Computed values

With GGA-PBE, we obtain for RhBe4Ga (space group F-43m) a theoretical density of 5.99 g/cm^3, a cohesive energy of 4.26 eV/atom and a DOS at the Fermi level of 0.12 per eV per atom.

Calculations on MnMoBr5 (space group C2221) with r2SCAN+U+rVV10 yield a theoretical density of 4.43 g/cm^3.

Calculations on Gd2ONF (space group P-3m1) with r²SCAN yield a maximum atomic magnetic moment μ_max of 6.89 Bohr magnetons, a magnetization of 0.00 T and an energy gain of the FM state over the most stable alternative spin configuration of -3.7 meV per magnetic atom.

Calculations on C15 GdPt2 with r²SCAN yield a cell volume per atom of 19 A^3/atom. Experiment gives it a volume of 18.54 Å³/atom (diffraction).

Calculations on Ba2MgIrO6 (space group Fm-3m) with r²SCAN yield a theoretical density of 7.38 g/cm^3, a formation energy with respect to competing phases of -65 meV per atom and a cohesive energy of 5.31 eV/atom.

Calculations on Na4NiO4 (space group P-1) with r²SCAN yield a maximum atomic magnetic moment μ_max of 1.14 Bohr magnetons and a magnetization of 0.20 T.

With r2SCAN+rVV10, we obtain for Au2ThF6 (space group Ibam) a formation energy per atom of -2.7 eV/atom.

Calculations on UAu2Si2 (space group I4/mmm) with r²SCAN yield a bulk modulus K of 124 GPa.

Calculations on ScBeSi (space group P-6m2) with r²SCAN yield a net spin moment of 0.0 μB/atom.

With r2SCAN+U, we obtain for LiNiCoO4 (space group P4122) a theoretical density of 4.99 g/cm^3.

With r²SCAN, we obtain for MgBe2Sb2 (space group P-3m1) a formation energy per atom of 0.0 eV/atom.

With r²SCAN, we obtain for Tl2O (space group R-3m) a cell volume per atom of 24 A^3/atom. In experiments on it, the volume is 22.51 Å³/atom (diffraction).

Calculations on lithium borofluoride (space group P3121) (start: r²SCAN) with G₀W₀@r2SCAN yield a minimum over k of E_c(k) − E_v(k) in r2SCAN-based G0W0 of 14.21 eV and a smallest vertical gap minus band gap by single-shot GW on r2SCAN orbitals of 0.03 eV.

Calculations on TlInS2-III (space group P63/mmc) with r2SCANh yield a formation energy per atom of -0.7 eV/atom.

Calculations on Ba3TeF4 (space group P4/mmm) with HSE yield a computed band gap of 3.3 eV.

With HSE, we obtain for Ba4S3Cl2 (space group C2/m) a computed band gap of 3.7 eV.

Calculations on LuMgBC2 (space group R3m) with r²SCAN yield a formation energy per atom of -0.2 eV/atom.

With PBE+U, we obtain for Rb2MnO3 (space group C2/c) a net spin moment of 0.0 μB/atom.

Calculations on GeB4O8 (space group C2/c) (compare: mixture) with RPBE yield a V_0 (RPBE) of 13.69 A^3/atom and an energy of formation E_f at the RPBE level of -2.073 eV/atom.

With r²SCAN, we obtain for CeNiBN (space group P4/nmm) an elastic shear modulus of 92 GPa and a Young modulus of 234 GPa.

With r²SCAN, we obtain for TiVO4 (space group Pnc2) a formation energy per atom of -2.9 eV/atom.

Calculations on NiAs-type MgS (space group P63/mmc) with r²SCAN yield a bulk modulus K of 79 GPa. Experimentally, MgS (Fm-3m) has a bulk modulus of 78.9 GPa.

Calculations on TlThF5 (space group P21/m) with r²SCAN yield a computed band gap of 4.8 eV.

With r²SCAN, we obtain for U4Se3S5 (space group Pm) a net spin moment of 0.3 μB/atom.

Calculations on Mn4Ni7Cu2Ge3 (space group R3m) with r²SCAN yield a formation energy per atom of -0.2 eV/atom.

With r²SCAN, we obtain for lanthanum lutetium oxide (space group P3m1) a theoretical density of 8.23 g/cm^3, a formation energy with respect to competing phases of 102 meV per atom and a cohesive energy of 7.04 eV/atom.

Calculations on lithium magnesium germanate (space group Pmn21) with r²SCAN yield an elastic shear modulus of 47 GPa and a Young modulus of 120 GPa.

Calculations on NaB2F7 (space group R-3) (start: r²SCAN) with GW (G₀W₀@r2SCAN) yield a computed band gap of 14.2 eV.

With r2SCAN+rVV10, we obtain for LiSiO(OH)3 (space group P1) a theoretical density of 2.07 g/cm^3, a formation energy with respect to competing phases of 58 meV per atom and a cohesive energy of 4.67 eV/atom.

With r2SCAN+U, we obtain for LiTl9Mn3F24 (space group R3m) a net spin moment of 0.0 μB/atom.

With r2SCAN+U, we obtain for K2Fe5O8 (space group P-3) a cell volume per atom of 16 A^3/atom.

Calculations on NaSiBO4 (space group P63) with r²SCAN yield a r2SCAN high-frequency relative permittivity of 2.54.